First-principles data

r²SCAN run on TiTcGe in P-62m finished: mean atomic volume = 14.9 Å^3/atom
r²SCAN run on Ti4WC4N in Cmcm, (112) surface finished: γ_surf = 3.28 J m-2
r²SCAN run on (11-22)-oriented C14 Laves phase Mg₂Cu₃Si surface finished: work function = 4.21 eV
r2SCAN+U run on TaVO4 in I41md finished: mean atomic volume = 11.1 Å^3/atom
r²SCAN run on Ir₂Sn₂Sb in P6₃/mmc finished: mean atomic volume = 20.7 Å^3/atom
r²SCAN run on (211)-oriented AgInSnSe₂S₂ surface in Imma finished: γ_surf = 0.39 J m-2
HSE run on AgTaO₃ in R-3c finished: mean atomic volume = 12.2 Å^3/atom [expt.: AgTaO3 (R3c): volume 12.10 Å³/atom (diffraction)]
r²SCAN run on TiTa₂WP₄ in Pmm2 finished: ΔHf = -0.93 eV/atom
r2SCAN+U run on Mg₇Mo₈O₃₀(O₂) in C2 finished: ΔHf = -2.26 eV/atom
r2SCAN+rVV10 run on KNa2SbSe3 in P213 finished: D_calc = 3.80 g/cm3, E_hull (compound itself excluded from the hull) = -17 meV atom⁻¹, atomisation energy per atom = 3.06 eV/atom
r²SCAN run on (101)-oriented LaSCl surface in P4/nmm finished: ionization energy = 6.24 eV
r²SCAN run on (1-10)-oriented Li₇AlNb₂O₁₀ surface in P1 finished: γ_surf = 0.84 J m-2
r2SCAN+U+rVV10 run on (001)-oriented CuCrO₄ surface in P2₁/m finished: ionization energy = 8.83 eV
BEEF-vdW, on RPBE's structures run on (0001)-oriented Mg₆Zr₂C surface in P-3m1, slab: large finished: ΔE_ads of H* (DFT, BEEF-vdW) = -0.04 eV, ΔE_ads of N* (DFT, BEEF-vdW) = -0.66 eV, hydrogen adsorption energy minus nitrogen adsorption energy with the BEEF-vdW functional = 0.62 eV
HSE run on RbH2S3 in C2 finished: calculated lowest direct bandgap = 3.34 eV, calculated energy gap including spin-orbit interaction = 3.15 eV
r²SCAN run on Y₃CuO₆ in P-1 finished: modulus of rigidity = 68 GPa, elastic modulus (E) = 178 GPa